Simulation summary

Formula, Space group, Case, experiment, Functional, Remark, Result
BeRuSi, I4mm, "temperature: 300, grain: 20", -, Boltzmann equation in r2SCAN, -, "mean width of the phonons, as a share of their frequency, at 300 K by the Boltzmann equation in r2SCAN 0.70 %; share of the lattice thermal conductivity that is tunnelling between modes at 300 K by the Boltzmann equation in r2SCAN 0.00 %"
AgBa₄Ca₂Hf₈NdO₂₄, Pm, -, -, r2SCAN, 4f moments left out, net magnetic moment 0.00 μB/atom
Li₂S₂ScSe₂Y, R3̄m, -, -, HSE06, -, theoretical band gap 2.09 eV
AsHoORu, P4/nmm, -, -, r2SCAN with the coupling to phonons, -, Sommerfeld coefficient γ in r2SCAN 2.64 mJ/(mol K²)
B₄CScTi₂, R3̄m, spin-orbit: if heavy, -, r2SCAN, -, "resistivity at 300 K of a square wire 8 nm wide in r2SCAN, with any correction for spin-orbit coupling 25.5 μΩ cm"
CoNiZr₄, I422, -, -, PBEsol, -, net magnetic moment 0.00 μB/atom
CoGeLu, P6̄2m, "double counting: fixed, bands: r2scan, kelvin: 600", -, r2SCAN+DMFT at 600 K with a fixed double counting, -, resistivity's change with a tenth of the assumed scattering rate 67 %
Pt₃W, P6₃/mmc, -, -, r2SCAN, -, volume 15.3 Å³/atom
C₂SeY₄, R3̄m, -, -, vdW-DF3-opt2, -, formation energy -0.87 eV/atom
AsBaFMn, P4/nmm, -, -, r2SCAN, -, formation energy -2.22 eV/atom
BaNi₄O₈, R3̄m, -, -, r2SCAN+U, -, formation energy -1.25 eV/atom
LuNbO₃, P2₁, -, -, r2SCAN with independent particles and HSE06's gap, -, spread of the onset of absorption between polarisations 1.82 eV; electronic permittivity by independent particles 6.74; limiting solar efficiency of a film 500 nm thick 17.5 %; absorption coefficient at 589 nm 0.00 per μm
O₈Pb₆Si, P6₃mc, -, -, r2SCAN, -, volume 20.0 Å³/atom
AlMoTi₄, P3m1, -, -, r2SCAN, -, formation energy -0.20 eV/atom
ordered GaSb₀.₇₅As₀.₂₅, I4̄2m, -, "GaSb0.75As0.25 (alloy, F-43m): thermal conductivity = 0.058 W/(cm K) (ceramic, 300 K, total, hot pressed)", Boltzmann equation in r2SCAN+rVV10, -, "share of the lattice thermal conductivity that is tunnelling between modes at 300 K by the Boltzmann equation in r2SCAN 1.00 %; ratio of the best direction's lattice thermal conductivity to the worst's at 300 K by the Boltzmann equation in r2SCAN 1.15; lattice thermal conductivity in its worst direction at 300 K by the Boltzmann equation in r2SCAN 19.94 W/(m K); mean width of the phonons, as a share of their frequency, at 300 K by the Boltzmann equation in r2SCAN 0.50 %; mean lattice thermal conductivity at 300 K by the Boltzmann equation in r2SCAN 21.94 W/(m K)"
Ge₃Se₂Te, Pnma, "temperature: 600, bands: hse06, carriers: electrons, doping: 19", -, perturbation theory (r2SCAN), -, "electronic permittivity, as AMSET was given it 14.1"
Li3ScTi4Co2Ni3Ge5, P1, -, -, r2SCAN+rVV10, -, density 6.37 g/cm³; energy above competing phases 20 meV/atom; cohesive energy 4.71 eV/atom
Ga₃LiP₄Sn, P3m1, -, -, r2SCAN+rVV10, -, shear modulus 27 GPa; Young's modulus 70 GPa
O₉Se₂V₂, P2₁/c, -, "volume = 13.23 Å³/atom (293 K, diffraction)", r2SCAN, -, volume 13.4 Å³/atom
GeN₄Nb₆, Cmcm, -, -, "a learned potential, on a structure that the potential relaxed and DFT didn't", -, "volume by a learned potential, on a structure that it relaxed and DFT didn't 12.17 Å³ per atom; formation energy by a learned potential, on a structure that it relaxed and DFT didn't -0.958 eV per atom; energy above rivals by a learned potential, on a structure that it relaxed and DFT didn't 126 meV per atom"
AgCu₂Sc₃Se₆, C2/m, -, -, "derived from AMSET without the carriers' screening of phonons (r2SCAN's bands fitted to HSE06's, with spin-orbit coupling), and from the phonons' Boltzmann equation (r2SCAN)", -, peak figure of merit with electrons at 900 K for the lattice scaled from 300 K 1.69
wurtsalt N₂ZnZr, -, -, -, "HSE06 with spin-orbit coupling where it matters, over all directions", -, mean electron effective mass 1.17 m_e
BiCuS₂, Pnma, "temperature: 600, bands: hse06, carriers: electrons, doping: 19", -, r2SCAN's bands fitted to HSE06's (with spin-orbit coupling), -, "band gap of the bands used, in HSE06 with spin-orbit coupling 1.08 eV"
Ba4CoOs2O12, R-3m, -, -, r2SCAN, -, volume 13.6 Å³/atom